Computed values

Task: estimate the r2SCAN+rVV10 result for trigonal Mg2CdS3 [P-3m1].
Answer: volume 18.4 Å³/atom

Q: What does vdW-DF3-opt2 give for Rh2Sn [Pnma]?
A: The volume is 15.8 Å³/atom.
Experimentally, it has a volume of 15.94 Å³/atom (diffraction).

Task: estimate the r²SCAN result for orthorhombic copper thiophosphate (Cu3PS4) [Pmn2_1].
Answer: volume 17.1 Å³/atom
Measurements on it find a volume of 17.52 Å³/atom (diffraction).

Task: estimate the PBEsol result for orthorhombic Sc3AlB4 [Pmmm].
Answer: volume 11.9 Å³/atom

Q: What does r2SCAN+rVV10 give for tetragonal double perovskite Sr2GaSbO6?
A: The volume is 12.1 Å³/atom.

Task: estimate the r2SCAN0 result for Ba4PtO6 [R-3c].
Answer: volume 17.2 Å³/atom
Measurements on it find a volume of 17.26 Å³/atom (diffraction).

Task: estimate the r²SCAN result for orthorhombic Ru2Si [Pnma].
Answer: volume 13.0 Å³/atom

Task: estimate the r²SCAN result for cubic NaAg3HfTe4 [P-43m].
Answer: volume 32.7 Å³/atom

Task: estimate the r²SCAN result for tetragonal Ag2ZnSiTe4 [I-4].
Answer: volume 29.9 Å³/atom

Q: What does r2SCAN+rVV10 give for tetragonal KIn4 [I4/mmm]?
A: The volume is 29.3 Å³/atom.

Task: estimate the r²SCAN result for orthorhombic HoMnAl [Imma].
Answer: volume 19.7 Å³/atom

Q: What does r2SCANh give for tetragonal ordered Mg0.25Hg0.25Zn0.5S [I-42m]?
A: The volume is 21.7 Å³/atom.

Task: estimate the r²SCAN result for Ge2Te3 [C2].
Answer: volume 36.0 Å³/atom

Q: What does r²SCAN give for trigonal Sc9In3O2 [P-3m1]?
A: The volume is 19.1 Å³/atom.

Q: What does r2SCAN+U give for rhombohedral Ba3NiO4 [R-3]?
A: The volume is 18.5 Å³/atom.

Task: estimate the r2SCAN+rVV10 result for rhombohedral GaSiTe [R-3m].
Answer: volume 26.6 Å³/atom

Task: estimate the r2SCAN+rVV10 result for In2Se [P-3m1].
Answer: volume 26.7 Å³/atom

Task: estimate the r²SCAN result for monoclinic Ga5As3Te3 [Cm].
Answer: volume 26.5 Å³/atom

Q: What does r2SCAN+rVV10 give for monoclinic GaSiO3 [C2/c]?
A: The volume is 11.1 Å³/atom.

Task: estimate the r²SCAN result for monoclinic Y3IrGa3 [C2/m].
Answer: volume 21.9 Å³/atom

Task: estimate the r2SCANh result for trigonal BaBi2O6 [P-31m].
Answer: volume 17.3 Å³/atom

Task: estimate the HSE06 result for orthorhombic Ag2HgSiSeS3 [Pmn2_1].
Answer: volume 23.4 Å³/atom

Task: estimate the r²SCAN result for tetragonal RhPd2Be3 [P4/mmm].
Answer: volume 10.9 Å³/atom

Task: estimate the PBEsol result for tetragonal La4SnBi2 [I-42d].
Answer: volume 32.7 Å³/atom